Computed values

NaB6C in Amm2, +2% isotropic strain within the (001) plane
functional: DFT-r2SCAN
volume per atom: 8.3 Å³ per atom

Li2ScMnSe4 in P2/m
functional: PET-OMat-S (machine-learned potential)
volume per atom: 19.9 Å³ per atom

C12H12N2Te2 in P-1
functional: rVV10
volume per atom: 11.3 Å³ per atom
experiment: volume = 11.63 Å³/atom (93 K, diffraction)

Zn5CrNi2O8 in P4/mmm
functional: DFT-r2SCAN
volume per atom: 9.6 Å³ per atom

ZrTa2C3 in I4/mmm, -2.4% [100] uniaxial strain
functional: DFT-PBEsol
volume per atom: 11.3 Å³ per atom

SnGeSi7C3 in Cm, -3% isotropic strain within the (001) plane
functional: PET-OMat-S (machine-learned potential)
volume per atom: 15.3 Å³ per atom

Pd2S3 in R-3m
functional: optB88-vdW
volume per atom: 17.2 Å³ per atom

CoPt3 in Pm-3m, ferromagnetic alignment
functional: MS0
volume per atom: 13.9 Å³ per atom
experiment: CoPt3 (Pm-3m): volume = 14.06 Å³/atom (diffraction)

Ca2PtO4 in Cmmm
functional: DFT-r2SCAN
volume per atom: 14.5 Å³ per atom

CaCu3O4 in Pm-3n
functional: SevenNet-l3i5 (machine-learned potential)
volume per atom: 10.9 Å³ per atom

rutile MgF2, +1% isotropic strain within the (110) plane
functional: DFT-r2SCAN
volume per atom: 11.0 Å³ per atom
experiment: unstrained MgF2 (P42/mnm): volume = 10.87 Å³/atom (diffraction)

FePtNi14 in Amm2, -0.75% biaxial strain in the (100) plane
functional: DFT-r2SCAN
volume per atom: 10.9 Å³ per atom

CdHgBeTe3 in I4mm, at 1 GPa
functional: BEEF-vdW
volume per atom: 26.3 Å³ per atom

C18H10Br2N2O4 in P21/c, at 2 GPa
functional: r2SCAN+D3(BJ)
volume per atom: 9.9 Å³ per atom
experiment: C18H10Br2N2O4 (P21/c) at ambient pressure: volume = 11.16 Å³/atom (300 K, diffraction)

beta-Nb2C, -2% [11-20] uniaxial strain
functional: PET-OMAD-S (machine-learned potential)
volume per atom: 13.7 Å³ per atom

ZrWN2 in P-6, -1% isotropic strain within the (0001) plane
functional: MACE-MPA-0 (machine-learned potential)
volume per atom: 11.5 Å³ per atom

VZrCN in R3m, -0.5% [0001] uniaxial strain
functional: TPSS
volume per atom: 10.6 Å³ per atom

Ca2Ti2S3O3 in Fmm2
functional: DFT-PBEsol
volume per atom: 15.6 Å³ per atom

HfPd8 in I4/mmm, +1% uniaxial strain along [001]
functional: DFT-PBEsol
volume per atom: 15.0 Å³ per atom

TbMnSb2 in P4/nmm
functional: DFT-PBEsol
volume per atom: 22.3 Å³ per atom

FePd8Cu2 in C2/m, -2% isotropic strain within the (001) plane
functional: MACE-MPA-0 (machine-learned potential)
volume per atom: 14.3 Å³ per atom

CdZn2Se2Te in P3m1
functional: DFT-HSE06
volume per atom: 27.0 Å³ per atom

IrC6N6H3 in P-31m
functional: DFT-r2SCAN
volume per atom: 13.7 Å³ per atom

CuGa4AlTe8 in P-42m, -1.5% [001] uniaxial strain
functional: DFT-HSE06
volume per atom: 30.2 Å³ per atom